First-principles data

Compound, Space group, Theory, Enthalpy of formation [eV atom⁻¹], experiment
RuAl, Pm-3m, PBEsol on r2SCAN geometries, -0.6, formation enthalpy = -109 kJ/mol (calorimetry)
Ti2N, P42/mnm, DFT (r2SCAN), -1.4, formation enthalpy = -397.4 kJ/mol (handbook value quoted as experimental)
TiSi2 (titanium disilicide), Cmcm, RPBE on rescaled r2SCAN geometries, -0.5, "TiSi2 (orthorhombic, Fddd): formation enthalpy = -42.9 kcal/mol"
VSi2 (vanadium disilicide), P6_222, r2SCAN+rVV10 on rescaled r2SCAN geometries, -0.5, "formation enthalpy = -122 kJ/mol (298 K, Knudsen effusion mass spectrometry)"